DFT results

crystal  space group  measured  theory  remark  net magnetic moment [μB/atom]
rhombohedral Bi$_{2}$PbTe$_{4}$  R3m  -  r2SCAN+rVV10  -  0.0
triclinic Pd$_{3}$Zn$_{4}$  P-1  -  r2SCAN meta-GGA  -  0.0
antiperovskite Fe$_{3}$NRh  -  net moment = 1.66 μB/atom (from the saturation magnetisation)  r2SCAN meta-GGA  -  1.9
monoclinic Cs$_{4}$CuHgO$_{4}$  C2/c  -  r2SCAN+rVV10  the magnetic order is undecided  0.1
Na3V2O5  P-1  -  r2SCAN meta-GGA  -  0.3
hexagonal MoN$_{4}$Si$_{2}$  P-6m2  -  HSE06 hybrid DFT  -  0.0
trigonal In$_{4}$Pt$_{5}$Sc$_{2}$  P3m1  -  r2SCAN meta-GGA  -  0.0
cubic AlBe$_{4}$Mn  F-43m  -  r2SCAN meta-GGA  -  0.0